Computed values

NbWAsP in Imm2, orthorhombic
functional: r2SCAN
volume: 16.0 Å³ per atom

tetragonal BiOCl in P4/nmm
functional: r2SCAN+D3(BJ)
volume: 18.6 Å³ per atom
lab value: volume = 18.49 Å³/atom (293 K, diffraction)

Pb3Sn2S2Se3 in R3m, rhombohedral, -1% (11-20) biaxial strain
functional: HSE06
volume: 27.2 Å³ per atom

MgYSn2 in I4/mmm
functional: HSE06
volume: 24.5 Å³ per atom